{"formula": "In₃Te₄", "sg": "R3̄m", "xc": "r²SCAN+rVV10", "density [g/cm3]": 6.55, "signed distance to the hull of all other phases (positive above) [meV atom⁻¹]": 23, "E_coh [eV per atom]": 2.97, "N(EF) [per eV per atom]": 0.18}
{"formula": "SrLa₂ON₂", "sg": "Immm", "xc": "HSE06 hybrid DFT", "ΔHf [eV per atom]": -1.81}
{"formula": "ScRhGa₅", "sg": "P4/mmm", "xc": "r2SCAN meta-GGA", "magnetic moment [μ_B/atom]": 0.00}
{"formula": "Y2Sc5Cl10", "sg": "Cm", "xc": "r2SCAN meta-GGA", "magnetic moment [μ_B/atom]": 0.02}
{"formula": "ordered Hf₀.₅Ti₁.₅Mo", "sg": "Imm2", "xc": "GGA-PBE", "volume [Å3/atom]": 17.7}
{"formula": "Tl₂Pb₃Se₄", "sg": "C2/m", "xc": "r²SCAN+rVV10", "density [g/cm3]": 8.04, "E_coh [eV per atom]": 3.31}
{"formula": "LiBeAs", "sg": "R3m", "xc": "r2SCAN meta-GGA", "volume [Å3/atom]": 13.6, "experiment": "LiBeAs (P4/nmm): volume = 14.57 Å³/atom (diffraction)"}
{"formula": "LaScOSe2", "sg": "P21/m", "case": "start: r²SCAN", "xc": "G0W0 from r²SCAN", "lowest direct r2SCAN+G0W0 bandgap [eV]": 3.03, "difference between the direct and fundamental band gaps (G0W0 from r2SCAN) [eV]": 0.00}
{"formula": "spinel CuInSnS₄", "sg": "Imma", "xc": "HSE06 hybrid DFT", "calculated Eg [eV]": 1.31, "experiment": "CuInSnS4 (alloy, Fd-3m): band gap = 1.58 eV (80 K, photoluminescence)"}
{"formula": "BaCrRuH₆", "sg": "Cc", "xc": "r2SCAN meta-GGA", "largest altermagnetic band splitting [eV]": 0.74, "average AM spin splitting [eV]": 0.149, "energy by which the lowest altermagnetic ordering is favored over its best non-AM competitor [meV per magnetic atom]": 5.5}
{"formula": "FrLiCl₂", "sg": "I4̄m2", "xc": "r²SCAN+rVV10", "ΔHf [eV per atom]": -2.15}
{"formula": "Cu₃Mg(OH)₆Cl₂", "sg": "P3̄m1", "xc": "r²SCAN+rVV10", "density [g/cm3]": 3.39, "signed distance to the hull of all other phases (positive above) [meV atom⁻¹]": -21, "E_coh [eV per atom]": 3.90}
{"formula": "Na4TlBr5", "sg": "Immm", "xc": "r²SCAN+rVV10", "ΔHf [eV per atom]": -1.60}
{"formula": "Rb2Pb2O3", "sg": "I213", "xc": "r²SCAN+rVV10", "magnetic moment [μ_B/atom]": 0.00}
{"formula": "BaRh₂Si₂", "sg": "I4/mmm", "xc": "r2SCAN meta-GGA", "magnetic moment [μ_B/atom]": 0.00}
{"formula": "CsMoO₃", "sg": "P4mm", "xc": "rev-vdW-DF2", "ΔHf [eV per atom]": -2.01}